DFT results

| crystal | symmetry | system | method | remark | result | experimental value |
|---|---|---|---|---|---|---|
| ZnAl2Se4 | P-42m | -0.75% uniaxial strain along [110] | r2SCAN+rVV10 | - | average volume per atom 23.5 Å3/atom | unstrained ZnAl2Se4 (I-4): volume = 23.58 Å³/atom (diffraction) |
| Y2S3 | R-3c, rhombohedral | - | DD-r2SCANH | - | calculated band gap 3.99 eV | Y2S3 (monoclinic, P21/m): band gap = 2.58 eV |
| SnZnCu2SeTe3 | Cm, monoclinic | - | r²SCAN | - | lattice parameter along the a axis 8.489 Å; unit-cell edge length b 8.530 Å; c 7.352 Å; mass per unit volume 5.897 g/cm^3; mean nearest-neighbor separation 2.513 Å; β (conventional cell) 125.1 deg | - |
| MgZr2Sc | I-4m2, tetragonal | - | M06-SX | - | calculated band gap 0.00 eV | - |
| wolframite-type TaGaO4 | P2/c, monoclinic | ε_[100] = +1%, uniaxial | r²SCAN | - | εs 21.3 | - |
| GaNaSe2O8 | C2/m, monoclinic | - | HSE | without LO-TO splitting | top zone-centre optical mode 1018 cm⁻¹ | - |
| ZnAsSe2S | P-1, triclinic | - | r2SCAN+D3(BJ) | without LO-TO splitting | top zone-centre optical mode 406 cm⁻¹ | - |
| hexagonal GaP | - | - | GGA-PBEsol | - | vL (polycrystal) 6.093 km/s; polycrystalline transverse sound velocity 3.552 km/s; elastic Debye temperature θD 431.7 K | GaP (F-43m): longitudinal speed of sound = 6.32 km/s (298 K), transverse speed of sound = 3.75 km/s, Debye temperature = 446 K (300 K) |